## RhZn7 (Fm-3m), neutral vacant Zn site (Va_Zn) (next to 12 Zn), 32-atom cell, Rh-rich
vdW-DF-cx results
remark: doubtful: it includes the strain energy of another functional's geometry
formation energy E_f: 0.41 eV

## Co2AuSn4 (R-3m), (10-11) surface, 10.7 Å film
r2SCAN meta-GGA results
E_vac − EF: 4.46 eV

## FeAl (Pm-3m)
optB86b-vdW results
density of electronic states g(E) within roughly 0.4 eV on either side of the Fermi level: 1.190 states/eV per atom
spin polarization near the Fermi level: -54.70 %
highest spin magnetic moment among all atomic sites: 0.665 Bohr magnetons
experimental value: ordered moment = 0 μB (for Fe)

## LaYBi (100) (I4/mmm), 8.9 Å film
SOGGA results
E_vac − EF: 3.04 eV

## Zr3Ta2AlC2 (P3m1), Ga-on-Al substitution (Ga_Al), 1 in 4
r2SCAN meta-GGA results
density of electronic states g(E) within roughly 0.4 eV on either side of the Fermi level: 0.593 states/eV per atom

## T′-lanthanum cuprate, P-on-Cu substitution (P_Cu), 1 in 5
HSE06 hybrid DFT results
density of electronic states g(E) within roughly 0.4 eV on either side of the Fermi level: 0.081 states/eV per atom

## β-vanadium pentoxide, Li-on-vanadium substitution (Li_V) (4-fold site), 1 in 8
r2SCAN+rVV10 results
theoretical widest DOS gap near the Fermi level EF: 0.259 eV
theoretical E_LUMO − E_HOMO: 0.000 eV
experimental value: undoped V2O5 (orthorhombic Pmmn): optical gap = 2.08 eV (powder, 300 K, UV-vis diffuse reflectance)

## η2-AlCu, Cd-on-Al substitution (Cd_Al) (next to 5 Al and 6 Cu), 1 in 15
r2SCAN meta-GGA results
substitutional energy: 0.63 eV

## VCo3 (Pm-3m), Ga-on-Co substitution (Ga_Co), 1 in 24
PET-OMat-S (machine-learned potential) results
substitutional energy: -0.16 eV

## CdHg2Zn2Se5 (100) (Imm2), 4.2 Å film
DFT (PBEsol) results
E_vac − E_CBM: 3.93 eV

## Fe8Co2Si (001) (C2/m), 11.9 Å film
r2SCAN+rVV10 results
E_vac − EF: 4.03 eV

## CuPS (Pnma)
r2SCAN meta-GGA results
density of electronic states g(E) within roughly 0.4 eV on either side of the Fermi level: 0.077 states/eV per atom

## Fr2ZnSe2 (Ibam), neutral Fr interstitial (Fr_i), 30-atom cell, from the pure elements
DFT (PBEsol) results
formation energy E_f: 1.75 eV

## alpha-neodymium metaborate
DFT (PBEsol) results
atomic volume: 10.0 Å³/atom
experimental value: volume = 10.18 Å³/atom (diffraction)

## CaRhBi2 (101) (P4/nmm), 8.2 Å film
rev-vdW-DF2 results
density of electronic states g(E) within roughly 0.2 eV on either side of the Fermi level: 0.349 states/eV per atom

## GaAlBP3 (P3m1), As substituting for P (next to 1 B), 1 in 27
WC results
theoretical widest DOS gap near the Fermi level EF: 0.861 eV
theoretical E_LUMO − E_HOMO: 0.861 eV

## WMoS3Te (Pm)
PET-OMat-S+D3(BJ) (machine-learned potential) results
formation energy from the elements: -0.76 eV/atom

## Ti3Co2 (P4/mmm)
r2SCAN meta-GGA results
a: 2.981 Å
lattice parameter c: 15.82 Å
theoretical density: 6.175 g/cm³
average nearest-neighbor distance: 2.609 Å
minimum interatomic distance: 2.570 Å

## MnZn2N3 (100) (Cmc2_1), 4.7 Å film
HSE03 results
remark: not the ground state
net spin moment: 0.33 μB/atom

## Cs2ScAgF6 (110) (Fm-3m), 9.5 Å film
r2SCAN meta-GGA results
theoretical minimum vertical band gap: 3.166 eV

## Mn13Si3 (Pm-3m), neutral vacant Mn site (Va_Mn) (site 1 of 4), 32-atom cell, Si-rich
r2SCAN meta-GGA results
remark: doubtful: it includes the strain energy of another functional's geometry
formation energy E_f: 1.37 eV

## Mg2Al2Se5 (P-3m1), sheet, 2 layers
HSE06+D3 results
valence band maximum below the vacuum level: 5.47 eV

## WRu5, (10-10)-oriented film, about 8 Å thick ({11-20} on the underlying hexagonal axes), with Cu for the outermost Ru
DFT (PBEsol) results
average nearest-neighbor distance: 2.576 Å
z_max − z_min of the atomic positions: 6.515 Å
first-neighbor distance from a substitutional site to the film's host atoms: 2.565 Å

## Ca2MgCu4 (I4/mcm), Sc substituting for Mg, 1 in 4
BEEF-vdW results
density of electronic states g(E) within roughly 0.4 eV on either side of the Fermi level: 0.544 states/eV per atom